Simulation summary

When cubic calcium hexaboride (space group Pm-3m, #221) is calculated with r²SCAN with spin–orbit coupling (remark: The undoped crystal's own electrons and holes change the coefficient by 10 μV/K or more up to 10²⁰ per cm³ at 300 K, up to 10²⁰ at 600 K and up to 10²⁰ at 900 K, and the second set's often at heavier doping and lower temperature too. Those values hang on the overlap, and on giving electrons and holes the same relaxation time. r2SCAN can close a real gap. HSE06 gives these bands a gap of 0.37 eV), the undoped carriers of each sign (300 K) is 2.7e+19 per cm³, the undoped carriers of each sign (600 K) is 5.6e+19 per cm³ and the undoped carriers of each sign (900 K) is 9.6e+19 per cm³.
We ran HSE06 with spin–orbit coupling on free carriers (electrons) in monoclinic strontium calcium tin oxide SrCa3Sn4O12 (space group Pm, #6) and found that its Seebeck coefficient at 900 K (doping 1e+18 per cm³) is -513 μV/K, its Seebeck coefficient at 900 K (doping 1e+19 per cm³) is -317 μV/K and its Seebeck coefficient at 900 K (doping 1e+20 per cm³) is -139 μV/K.
When free carriers (electrons) in hexagonal barium niobium oxide BaNbO3 (space group P63/mmc, #194) is calculated with r²SCAN with spin–orbit coupling (remark: The undoped crystal's own electrons and holes change the coefficient by 10 μV/K or more up to 10¹⁹ per cm³ at 300 K, up to 10²⁰ at 600 K and up to 10²¹ at 900 K, and the second set's often at heavier doping and lower temperature too. Those values, of which some even have their sign reversed, hang on the gap, and on giving electrons and holes the same relaxation time. r2SCAN usually makes a gap too narrow. HSE06 gives these bands a gap of 0.84 eV), the highest power factor over relaxation time (300 K) is 8.1 ×10¹⁰ W/(m K² s), the highest power factor over relaxation time (600 K) is 23 ×10¹⁰ W/(m K² s) and the highest power factor over relaxation time (900 K) is 35 ×10¹⁰ W/(m K² s).
We ran r²SCAN and r²SCAN+rVV10 on cubic barium selenide (space group Pm-3m, #221) and found that its static dielectric constant is 23.8. As measured, BaSe (Fm-3m) has a static permittivity of 10.7.
We ran r²SCAN+rVV10 on monoclinic tantalum oxytribromide (space group C2/m, #12) and found that its mean on site force constant (Ta) is 355 N/m, its mean on site force constant (O) is 221 N/m and its mean on site force constant (Br) is 93 N/m.
We ran r2SCAN meta-GGA on orthorhombic yttrium zirconium oxide Y2ZrO5 (space group Pnma, #62) (T/K = 600) and found that its frequency below which heat is carried (50%) is 81 cm-1 and its frequency below which heat is carried (90%) is 216 cm-1.
When rhombohedral silver scandium titanium sulfide Ag3Sc3TiS8 (space group R-3m, #166) is calculated with r²SCAN with spin–orbit coupling (remark: The undoped crystal's own electrons and holes change the coefficient by 10 μV/K or more up to 10¹⁹ per cm³ at 900 K, and the second set's often at heavier doping and lower temperature too. Those values hang on the gap, and on giving electrons and holes the same relaxation time. r2SCAN usually makes a gap too narrow. HSE06 gives these bands a gap of 1.61 eV), the undoped Seebeck coefficient (600 K) is 490 μV/K and the undoped Seebeck coefficient (900 K) is 376 μV/K.
We ran r2SCAN meta-GGA on rhombohedral SnZnAsP (space group R3m, #160) (T/K = 600) and found that its lattice thermal conductivity (a) is 11 W/(m K), its lattice thermal conductivity (b) is 11 W/(m K) and its lattice thermal conductivity (c) is 4.3 W/(m K).
When Cr3(PO4)2 (space group P21/c) is calculated with r²SCAN+U, the vibrational free energy (50 K) is 87 meV/atom, the vibrational free energy (100 K) is 86 meV/atom, the vibrational free energy (200 K) is 79 meV/atom, the vibrational free energy (298 K) is 65 meV/atom, the vibrational free energy (600 K) is -10 meV/atom and the vibrational free energy (1000 K) is -160 meV/atom.
We ran r²SCAN with spin–orbit coupling on orthorhombic strontium yttrium copper selenide SrYCuSe3 (space group Cmcm, #63) and found that its undoped Seebeck coefficient with scattering by density of states (600 K) is -616 μV/K and its undoped Seebeck coefficient with scattering by density of states (900 K) is -548 μV/K.
When tetragonal silver tetraiodomercurate (space group I-4, #82) is calculated with r²SCAN+rVV10, the calculated least direct gap is 1.54 eV and the calculated band gap with spin-orbit coupling is 1.30 eV. In experiments on Ag2HgI4 (I-4), the band gap is 2.45 eV (nanostructure, diffuse reflectance).
When p-type carriers in orthorhombic Hf3PN6 (space group Cmc21, #36) is calculated with HSE06 with spin–orbit coupling, the Seebeck coefficient at 300 K (doping 1e+18 per cm³) is 1 μV/K, the Seebeck coefficient at 300 K (doping 1e+19 per cm³) is 1 μV/K, the Seebeck coefficient at 300 K (doping 1e+20 per cm³) is 2 μV/K and the Seebeck coefficient at 300 K (doping 1e+21 per cm³) is 1 μV/K.
We ran r²SCAN+rVV10 on orthorhombic SnAg2TeS2 (space group Cmc21, #36) and found that its calculated least direct gap is 0.52 eV and its calculated band gap with spin-orbit coupling is 0.50 eV.
We ran r2SCAN meta-GGA on Cu6GeWS8 (space group P63mc) (at 600 K) and found that its cubic forces at classical thermal displacements percent of harmonic is 28, its four phonon percent of heat carrying phonons scattering is 19 and its tunnelling percent of conductivity is 7.
We ran r2SCAN meta-GGA on trigonal samarium oxide (space group P-3m1, #164) and found that its rms displacement at 298 K (Sm, c) is 0.069 Å, its rms displacement at 298 K (Sm, perpendicular to c) is 0.071 Å, its rms displacement at 298 K (O, c) is 0.089 Å and its rms displacement at 298 K (O, perpendicular to c) is 0.088 Å.
We ran r2SCAN meta-GGA on orthorhombic Be4Si2O9H2 (space group Cmc21, #36) and found that its formation energy is -2.67 eV/atom.